Simulation summary

r²SCAN predicts that ZrMoN2 [P312] (on the lattice of TiMoN2) has an ab-plane electron-phonon resistivity at 300 K of 86.97 μΩ cm, a phonon-limited electrical resistivity ρ_c at 300 K of 83.27 μΩ cm, an electron-phonon coupling strength λ of 1.147 and an electronic mean free path at T = 300 K of 3.028 nm. GGA-PBEsol predicts that Ca2SeF2 [I4/mmm] has a C13 of 32.68 GPa, a C33 of 123.3 GPa, a C44 of 15.43 GPa, a VRH Poisson's ratio of 0.308, a longitudinal sound velocity v_l (polycrystalline) of 5.203 km s⁻¹ and a v_t (polycrystal) of 2.741 km s⁻¹. M06-SX predicts that ScGaN2 [P4/nmm] (lattice fixed to that of ScInN2) has a computed energy band gap of 2.2 eV. WC predicts that Fe3Al2Sn [P-3m1] has a net magnetic moment μ of 0.2 Bohr magnetons per atom. BLYP predicts that KLi2Sb [R3m] (remark: without LO-TO splitting) has a highest-frequency Γ mode without LO–TO splitting of 375 1/cm. GGA-PBEsol predicts that LiHfRhPb [F-43m] has a lowest Γ-point phonon frequency excluding acoustic modes (imaginary reported as negative) of 130.7 1/cm, an average ε_∞ of 19.18, a n_avg (long-wavelength limit, mean over directions) of 4.380 and a birefringence n_∥ − n_⊥ relative to the optic axis of 0.000. GGA-PBEsol predicts that LiCuGa2Se2S2 [C2] has an average volume per atom of 20 Å³/atom. r²SCAN predicts that YLuV2Se8 [I-4] (+1.5% biaxial strain in the (001) plane, other dimensions held) has a ΔE vs. the undeformed cell of 5.186 meV atom⁻¹ and a mean in-plane stress σ_∥ (positive = tensile) of 2.159 GPa. r²SCAN predicts that CuInSb [P4/nmm] (lattice fixed to that of AuInSb) (remark: doubtful) has a basal-plane Drude plasma energy ħω_p of 7.366 eV and a c-axis unscreened plasma energy of 6.263 eV. r²SCAN predicts that Sc6TaSbO2 [Fm-3m] (lattice fixed to that of Sc6TaNbO2) has a mean NN distance of 2.395 Å and a mean bond length between the Sb site and its 12 nearest neighbours of 3.127 Å. r²SCAN predicts that CaSnN2 [P4/nmm] (remark: doubtful) has a hole conductivity effective mass (directional harmonic mean) of 0.664 m₀. GGA-PBEsol predicts that Zn3CdO2SeS [P1] has a hole conductivity effective mass (directional harmonic mean) of 0.263 m₀, a Voigt–Reuss–Hill shear modulus of 27.90 GPa, an E_Hill of 76.19 GPa, an ω_max(Γ) of the simulation cell of 458.1 1/cm, a ΔH_mix relative to Zn3CdO2S2 (C2) and Zn3CdO2Se2 (C2) of 4.140 meV atom⁻¹ and a VRH Poisson's ratio of 0.365. GGA-PBEsol predicts that LaCaSi4 [P6/mmm] has an ab-plane electron-phonon resistivity at 300 K of 25.61 μΩ cm, a phonon-limited electrical resistivity ρ_c at 300 K of 70.39 μΩ cm, an electron-phonon coupling strength λ of 0.696 and an electronic mean free path at T = 300 K of 4.723 nm. PET-OMat-S (machine-learned potential) predicts that Mg2LaYNi4Ga4 [C2/m] has an average volume per atom of 18 Å³/atom. GGA-PBEsol gives ZnY3N [Pm-3m] (remark: without LO-TO splitting) a highest-frequency Γ mode without LO–TO splitting of 403 1/cm. rVV10 predicts that TiReSSe3 [P3m1] has a lowest Γ-point phonon frequency excluding acoustic modes (imaginary reported as negative) of 25.14 1/cm. r²SCAN predicts that MgCd2Zn2O5 [R3m] has a heat of formation of -1.6 eV/atom. r²SCAN gives FeB2 [P63/mmc] an average volume per atom of 8 Å³/atom. As measured, FeB2 (P6/mmm) has a volume of 8.12 Å³/atom (diffraction). HSE gives Na2Rb2SSe [P4mm] a calculated density of 2.718 g/cc, a mean NN distance of 2.876 Å, a lattice parameter along the a axis of 4.956 Å, a unit cell dimension c of 8.156 Å and a mean bond length between the Rb site and its 4 nearest neighbours of 3.285 Å. r²SCAN+SOC predicts that In2GaAsSb2 [P3m1] has an average volume per atom of 31 Å³/atom. HSE predicts that TaPt [P4/mmm] (remark: doubtful: it includes the strain energy of another functional's geometry) has a heat of formation of -0.8 eV/atom. PET-OMAD-S (machine-learned potential) gives Be2SeTe [I-42d] a Voigt–Reuss–Hill shear modulus of 43.33 GPa, an E_Hill of 107.1 GPa, a C11 of 108.9 GPa, a C12 of 46.42 GPa, a C13 of 47.52 GPa and a C33 of 108.1 GPa. DSH predicts that ScZn3AlO6 [R3m] has a computed energy band gap of 5.4 eV. PET-OMat-S (machine-learned potential) predicts that VP4 [C2/c] ((100) biaxial strain, ε_∥ = -2.4%, ε_⊥ = 0) has a ΔE vs. the undeformed cell of 13.88 meV atom⁻¹ and a mean in-plane stress σ_∥ (positive = tensile) of -6.232 GPa.